Simulation summary

Q: What does r²SCAN+rVV10 give for monoclinic Mg3In4Se9 (space group C2)?
A: The volume is 27.9 Å³/atom.

Task: estimate the r2SCAN result for Ga2SeS (space group P63mc).
Answer: volume 24.1 Å³/atom

Task: estimate the r2SCAN result for tetragonal Ta3Au (space group P4/nmm) (NSP calculation).
Answer: volume 17.7 Å³/atom
Measurements on Ta3Au (Pm-3n) find a volume of 17.78 Å³/atom (diffraction).

Task: estimate the r²SCAN+rVV10 result for trigonal Cs3La6Sb3TeS5 (space group P31m).
Answer: volume 34.5 Å³/atom

Q: What does r2SCAN give for BaCdO2 (space group Pnma)?
A: The volume is 16.9 Å³/atom.
In experiments on BaCdO2 (Pnma), the volume is 16.86 Å³/atom (diffraction).

Q: What does r2SCAN give for monoclinic Ca2Zr5N8 (space group C2/m)?
A: The volume is 13.7 Å³/atom.

Task: estimate the r2SCAN result for monoclinic Ir9O (space group C2/m).
Answer: volume 13.8 Å³/atom

Q: What does r2SCAN give for Mn3GaC2 (space group P63/mmc)?
A: The volume is 10.5 Å³/atom.

Task: estimate the r2SCAN result for rhombohedral Sn5As6 (space group R3m).
Answer: volume 25.2 Å³/atom

Q: What does r2SCAN give for tetragonal Ti2FeCd2 (space group I4/mmm)?
A: The volume is 17.2 Å³/atom.

Q: What does r2SCAN give for rhombohedral Ba2Sc8Mg6Zr8PdC11 (space group R-3m)?
A: The volume is 18.8 Å³/atom.

Q: What does r2SCAN give for rhombohedral Zr3Tl2C2 (space group R-3m)?
A: The volume is 18.3 Å³/atom.

Task: estimate the r²SCAN+rVV10 result for MnZn5In11AlSn6Sb24 (space group P1).
Answer: volume 32.8 Å³/atom

Q: What does r2SCAN give for Be27PoS26 (space group P3m1)?
A: The volume is 14.8 Å³/atom.

Q: What does r2SCAN give for PtHf7V8W4O48 (space group P1)?
A: The volume is 17.1 Å³/atom.

Task: estimate the r2SCAN result for Ba3Si6O12N2 (space group R-3).
Answer: volume 13.7 Å³/atom

Task: estimate the r2SCAN result for cubic Ni8PtBe3Si4 (space group Pm-3m).
Answer: volume 10.4 Å³/atom

Q: What does r2SCAN give for SrAl2O4 (space group P21)?
A: The volume is 13.7 Å³/atom.
In the lab, it shows a volume of 13.71 Å³/atom (diffraction).

Q: What does HSE06 give for orthorhombic trimagnesium phosphate (space group Cmce)?
A: The volume is 9.9 Å³/atom.
As measured, Mg3(PO4)2 (P21/c) has a volume of 10.99 Å³/atom (diffraction).

Task: estimate the r2SCAN result for LaZrTaO6 (space group Pna21).
Answer: volume 13.5 Å³/atom

Q: What does r²SCAN+rVV10 give for rhombohedral CaY7Si8Te24 (space group R3)?
A: The volume is 32.8 Å³/atom.

Task: estimate the r2SCAN result for monoclinic WSiO5 (space group C2/c).
Answer: volume 12.6 Å³/atom

Q: What does r2SCAN give for HgSi7(P2O7)8 (space group P-1) (no spin)?
A: The volume is 11.7 Å³/atom.

Task: estimate the r2SCAN result for orthorhombic Y4N2Te3 (space group Pnma).
Answer: volume 25.6 Å³/atom